Simulation summary

formula & space group & theory & remark & result & measured \\
\hline
Ti3O2S4 & C2/m, no. 12 & hybrid DFT (HSE06) & - & calculated least direct gap 1.15 eV & - \\
ZrRu2Zn & Fm-3m & DFT (r2SCAN) & - & density 9.75 g/cm³; energy above competing phases 102 meV/atom; cohesive energy 5.25 eV/atom; states at Fermi level 1.27 per eV per atom & - \\
Tc2Al & I4/mmm & DFT (r2SCAN) & - & depth of absorption at 30.4 nm by TDDFT 29.5 nm; depth of absorption at 58.4 nm by TDDFT 6.8 nm; reflectance at 30.4 nm by TDDFT 0.17 %; reflectance at 58.4 nm by TDDFT 23.3 % & - \\
ThRu3C & Pm-3m, no. 221 & DFT (r2SCAN) & - & density 12.18 g/cm³; energy above competing phases -37 meV/atom; cohesive energy 6.79 eV/atom; states at Fermi level 0.38 per eV per atom & - \\
olivine-type Ca2GeO4 & - & hybrid DFT (HSE06) & - & volume 14.5 Å³ per atom & volume = 14.46 Å³/atom (295 K, diffraction) \\
SrLuCuTe3 & Cmcm, no. 63 & r2SCAN+rVV10 & - & density 6.85 g/cm³; energy above competing phases -10 meV/atom; cohesive energy 4.37 eV/atom & - \\
KAlHF3 & Cm & r2SCAN+rVV10 & - & energy of formation -2.81 eV per atom & - \\
ZrSn2F8 & C2, no. 5 & rev-vdW-DF2 & - & calculated band gap 4.41 eV & - \\
Sr2GaNbO6 & I4/m & r2SCANh & - & volume 12.2 Å³ per atom & - \\
CaPdSn & F-43m, no. 216 & DFT (r2SCAN) & - & calculated band gap 0.00 eV & - \\
LiZnGa & P6_3/mmc, no. 194 & r2SCAN, from the optical spectrum & - & plasma energy of the free electrons 7.05 eV & - \\
Th2Be2I & P6_3/mmc, no. 194 & DFT (r2SCAN) & the magnetic order is undecided & largest atomic moment 0.13 μB; magnetisation 0.09 T; size of the spin polarisation at Fermi level 19 % & - \\